Simulation summary

| formula | symmetry | method | remark | total magnetic moment per atom [Bohr magnetons per atom] | experiment |
|---|---|---|---|---|---|
| tetragonal europium selenide (EuSe2) | No. 140 | r2SCANh | in its own antiferromagnetic order | 0.00 | saturation moment per atom = 2.333 μB (tetragonal, single crystal, in a saturating field, 2 K, isothermal magnetisation) |
| GdIr2 | Fd-3m | vdW-DF-cx | - | 2.34 | saturation moment per atom = 2.3 μB (MgCu2 type, 0 K) |
| tetragonal lanthanum silicide (La3Si2) | No. 127 | r2SCAN+rVV10 | - | 0.15 | - |
| monoclinic vanadium oxide (V6O13) | No. 12 | vdW-DF3-opt2 | in its own antiferromagnetic order | 0.00 | - |
| Heusler Co2TiSn | Fm-3m | HSE06+D3 | - | 0.50 | saturation moment per atom = 0.49 μB (full Heusler) |
| GdAlO3 perovskite | No. 62 | BEEF-vdW | in its own antiferromagnetic order | 0.00 | - |
| trigonal europium magnesium antimonide (EuMg2Sb2) | No. 164 | r2SCANh | in its own antiferromagnetic order | 0.00 | saturation moment per atom = 1.4 μB (trigonal CaAl2Si2-type, single crystal, in a saturating field, 1.8 K, isothermal magnetization up to 5.5 T) |
| red bronze KMo3O9 | - | PBE0 | - | 0.00 | - |
| hexagonal NbCo3 intermetallic | No. 186 | HSE06 | - | 1.51 | NbCo3 (C15, Fd-3m): saturation moment per atom = 0.128 μB |
| cubic perovskite KMnF3 | Pm-3m | revTPSS | in its own antiferromagnetic order | 0.00 | - |
| cubic europium titanium oxide (EuTiO3) | No. 221 | r2SCAN+rVV10 | in its own antiferromagnetic order | 0.00 | EuTiO3 (perovskite, slightly tetragonal at low temperature, I4/mcm): saturation moment per atom = 1.346 μB (powder, SQUID magnetometry) |
| BaTm2CuO5 | Pnma | HSEsol | in its own antiferromagnetic order; 4f moments left out | 0.00 | - |
| cubic europium osmium antimonide (EuOs4Sb12) | No. 204 | r2SCAN+D4 | - | 0.34 | saturation moment per atom = 0.353 μB (filled skutterudite, single crystal, printed per Eu) |
| tetragonal europium iridium silicide (EuIr2Si2) | No. 139 | vdW-DF-cx | - | 1.34 | - |
| monoclinic LiCrGe2O6 | No. 14 | rev-vdW-DF2 | in its own antiferromagnetic order | 0.00 | - |
| orthorhombic gadolinium scandium sulfide (GdScS3) | No. 62 | revPBE | in its own antiferromagnetic order | 0.00 | - |